Simulation summary

Zr2Nb5Pb (P4/mmm) / r2SCAN / volume 20.0 Å³ per atom
mercury telluride (Pnnm) / r2SCAN+rVV10 / volume 33.1 Å³ per atom [lab value: HgTe (F-43m): volume = 34.01 Å³/atom (diffraction)]